First-principles data

r²SCAN predicts that Ni2B in I4/mcm has a mean density of states in a window of roughly ±0.4 eV centred on E_F of 0.617 states/eV per atom.

HSE gives a neutral lithium-on-magnesium antisite in half-Heusler LiMgBi (24-atom supercell) a computed largest spacing between adjacent energy levels near the Fermi level of 1.052 eV and a computed ε(lowest unoccupied) − ε(highest occupied) of 0.000 eV. Measurements on undoped LiMgBi (antifluorite type, F-43m) find a band gap of 0.4 eV.

PBE+D4 gives the (10-10) surface of wurtzite GaN in P63mc (8.3 Å film) a conduction band minimum below the vacuum level of 3.98 eV. As measured, the (10-10) surface of GaN (P63mc) has an electron affinity of 4.06 eV ((10-10) face, scanning tunnelling spectroscopy in vacuum).

MACE-MPA-0 (machine-learned potential) predicts that Hf3Zr2SnO2 in C2 has a V/N of 17.9 Å³/atom.

GGA-PBEsol predicts that a neutral titanium-on-manganese antisite in pyrophanite (MnTiO3) in R-3 (40-atom cell, μ_i = μ_i(pure element)) (remark: doubtful) has a formation energy of -2.40 eV.

GGA-PBEsol gives Cu substituting for Zn in CdZnTi2O6 in R3 (1 in 4) an a-axis length of 5.159 Å, a cell parameter along the c axis of 14.24 Å, an average nearest-neighbor distance at the 6-coordinate dopant site of 2.114 Å and a ΔV/V (per-atom volumes) of -0.289 %.

r²SCAN gives Cu2Sb-type Mn2As a mean density of states in a window of roughly ±0.4 eV centred on E_F of 0.575 states/eV per atom, a spin polarization near the Fermi level of -12.59 % and a maximum atom-resolved spin moment of 3.956 μ_B. Experimentally, Mn2As (P4/nmm) has an ordered moment of 3.7 μB (Cu2Sb (C38) type, for Mn, 298 K, A site, neutron diffraction).

PET-OMat-S (machine-learned potential) predicts that a neutral silicon vacancy (site 3 of 3) in GeSi3C3Sn in R3m (32-atom cell, μ_i = μ_i(pure element)) has a formation energy of -0.41 eV.

GGA-PBE predicts that a neutral Al-on-Mg antisite (next to 4 Al, 2 In and 6 Mg) in Mg2AlIn in P2/m (32-atom cell) has a mean density of states in a window of roughly ±0.4 eV centred on E_F of 0.401 states/eV per atom.

GGA-PBEsol predicts that a slab model of the (10-10) surface of GaP (with a thickness of about 10 Å) has an IP of 5.23 eV.

GFN1-xTB (tight binding) predicts that a neutral C-on-Si antisite (3-fold site) in Si2CGe in R3m (28-atom cell) has a mean density of states in a window of roughly ±0.4 eV centred on E_F of 0.195 states/eV per atom.

MACE-MPA-0 (machine-learned potential) predicts that a (100) slab of AlB2N2P in Imm2 (d_slab = 4.0 Å) has a specific surface energy of 0.90 J/m².

GGA-PBEsol predicts that the (010) surface of alpha-ZrSi in Pnma (7.5 Å film) has an average nearest-neighbor distance of 2.539 Å, a slab thickness between the outermost nuclei of 5.765 Å and a shortest interatomic distance of 2.393 Å.

r²SCAN predicts that vanadium replacing germanium (4-fold site) in spinel Ge3N4 (site fraction 1/12) has a total spin magnetic moment of the cell of 1 μ_B and a maximum atom-resolved spin moment of 0.982 μ_B.

GGA-PBEsol predicts that platinum replacing nickel in NbNiSi in F-43m (site fraction 1/8) has a substitution energy E_sub of -0.26 eV.

vdW-DF-cx gives magnesium replacing antimony (site 3 of 3) in BiSb3S2Te4 in Cm (site fraction 1/9) (remark: doubtful) a total spin magnetic moment of the cell of 0.000 μ_B and a maximum atom-resolved spin moment of 0.000 μ_B.

r²SCAN gives a (001) slab of Si2C in Fd-3m (d_slab = 6.1 Å) a specific surface energy of 0.64 J/m².

GGA-PBE predicts that CuAlHf2O6 in R3 has a mass density of 7.998 g/cm³, an average nearest-neighbor distance of 1.989 Å, an a-axis length of 5.323 Å, a cell parameter along the c axis of 13.80 Å and an average distance from Hf to its 6 nearest neighbors of 2.117 Å.

rSCAN predicts that PtNiCuAl3 in R3m (remark: doubtful: it includes the strain energy of another functional's geometry) has a ΔE_f of -0.35 eV atom⁻¹.

optB88-vdW predicts that a (11-20) slab of rhombohedral Bi (d_slab = 13.7 Å) (remark: doubtful: it includes the strain energy of another functional's geometry) has a specific surface energy of 0.55 J/m². In the lab, Bi (phase not stated) shows a mean surface energy of 0.55 J/m² (523 K).

HSE06@PBE predicts that MgCd3S2Se2 in Cm has a computed minimum direct band gap of 2.064 eV.

GGA-PBEsol gives a (0001) slab of D019 Mg0.25Cd0.75 (d_slab = 5.0 Å) a specific surface energy of 0.56 J/m².

GGA-PBE gives bismuth replacing tellurium in HgTe in F-43m (25% Bi substitution) an a-axis length of 6.693 Å, an average nearest-neighbor distance at the 4-coordinate dopant site of 2.884 Å and a ΔV/V (per-atom volumes) of 1.613 %.

GGA-PBEsol gives Si substituting for As (site 2 of 3) in Ga5P2As3 in R3m (1 in 12) a substitution energy E_sub of 1.24 eV.

GGA-PBEsol gives InAlS3 in R3c an electron effective mass m* of 0.13 m0.

GGA-PBE gives the (010) surface of PtNiGe2 in Pmn21 (16.7 Å film) an average nearest-neighbor distance of 2.444 Å, a slab thickness between the outermost nuclei of 15.88 Å and a shortest interatomic distance of 2.430 Å.

GGA-PBE gives a neutral tellurium vacancy (site 1 of 3) in a sheet of PtSeTe (36-atom cell, μ_i = μ_i(pure element)) a formation energy of 1.89 eV.

optB86b-vdW predicts that C54-TiSi2 has a mean density of states in a window of roughly ±0.2 eV centred on E_F of 0.365 states/eV per atom.

r²SCAN predicts that a (11-20) slab of hexagonal-diamond Ge (8.0 Å thick hydrogen-passivated film) has a conduction band minimum below the vacuum level of 3.06 eV.

GGA-PBEsol predicts that the (010) surface of Ti2Nb3CN4 in Immm (4.3 Å film) has a mean density of states in a window of roughly ±0.2 eV centred on E_F of 0.564 states/eV per atom.

PET-OMat-S (machine-learned potential) predicts that a (100) slab of TiCd in P4/nmm (d_slab = 8.6 Å) has a specific surface energy of 1.09 J/m².

GGA-PBEsol gives a (001) slab of MnNi2Ge2 in Cmcm (d_slab = 14.9 Å) a mean density of states in a window of roughly ±0.2 eV centred on E_F of 0.580 states/eV per atom, a spin polarization near the Fermi level of -0.64 % and a maximum atom-resolved spin moment of 3.369 μ_B.